Computed values

r2SCAN run on YAuO3 (#57) finished: n(Y 4d) per atom summed over filled states = 1.1, occupied Y 4d band centre relative to the VBM = -3.05 eV, n(Au 5d) per atom summed over filled states = 8.7, occupied Au 5d band centre relative to the VBM = -3.90 eV, n(O 2p) per atom summed over filled states = 4.9, occupied O 2p band centre relative to the VBM = -2.60 eV
r2SCAN run on YGa2BO6 (#15) finished: ΔE(VB1–VB2) = 0.05 eV
r2SCAN run on Mg2AuGa8 (P4/mmm) finished: imaginary part of the interband dielectric function at 0.5 eV = 174, imaginary part of the interband dielectric function at 0.75 eV = 106, imaginary part of the interband dielectric function at 1 eV = 75, imaginary part of the interband dielectric function at 1.25 eV = 53, imaginary part of the interband dielectric function at 1.5 eV = 45, imaginary part of the interband dielectric function at 2 eV = 27
HSE06 run on NaCaTaO4 (#63) finished: theoretical min. direct gap = 5.68 eV, theoretical SOC-corrected band gap = 5.60 eV, theoretical smallest direct gap including spin–orbit coupling (SOC) = 5.68 eV
r2SCAN run on LaNiCuGe2 (P4/nmm) finished: imaginary part of the interband dielectric function at 0.5 eV = 42, imaginary part of the interband dielectric function at 0.75 eV = 34, imaginary part of the interband dielectric function at 1 eV = 22, imaginary part of the interband dielectric function at 1.25 eV = 15, imaginary part of the interband dielectric function at 1.5 eV = 14, imaginary part of the interband dielectric function at 2 eV = 11
r2SCAN run on BaMg3(CO3)4 (#155) finished: V_zz(Ba) = -11.1 ×10²¹ V/m², η_Q(Ba) = 0.00, absolute value of the nuclear quadrupole coupling constant of barium = 63.5 MHz, highest nuclear quadrupole resonance frequency of barium = 31.7 MHz, V_zz(Mg) = 0.55 ×10²¹ V/m², η_Q(Mg) = 0.36
HSE06 run on Ti2I3Cl3 (#6) finished: theoretical min. direct gap = 2.33 eV, theoretical SOC-corrected band gap = 2.26 eV
r2SCAN run on ScTiCo (#189) finished: compression modulus = 118 GPa
r2SCAN run on CeRh2B2C (I4/mmm) finished: imaginary part of the interband dielectric function at 0.5 eV = 70, imaginary part of the interband dielectric function at 0.75 eV = 49, imaginary part of the interband dielectric function at 1 eV = 38, imaginary part of the interband dielectric function at 1.25 eV = 33, imaginary part of the interband dielectric function at 1.5 eV = 29, imaginary part of the interband dielectric function at 2 eV = 23
r2SCAN run on La2Rh2Sn (#127) finished: volume-specific absorption cross-section σ_abs/V of a small sphere in H₂O (400–700 nm) = 15 μm²/μm³, volume-specific absorption cross-section σ_abs/V of a small sphere in H₂O (700–1350 nm) = 4.9 μm²/μm³
r2SCAN+U run on LiCr2(PO4)3 (#9) finished: n(Cr 3d) per atom summed over filled states = 3.9, occupied Cr 3d band centre relative to the VBM = -3.46 eV, n(P 3p) per atom summed over filled states = 1.0, occupied P 3p band centre relative to the VBM = -5.69 eV, n(O 2p) per atom summed over filled states = 5.0, occupied O 2p band centre relative to the VBM = -3.48 eV
r2SCAN run on 2H-MoSeS (P63mc) finished: r2SCAN band gap without spin-orbit coupling = 0.95 eV; vs expt.: MoSeS (P3m1): optical gap 1.78 eV (film, 1 layer, 0 K, photoluminescence of the neutral exciton)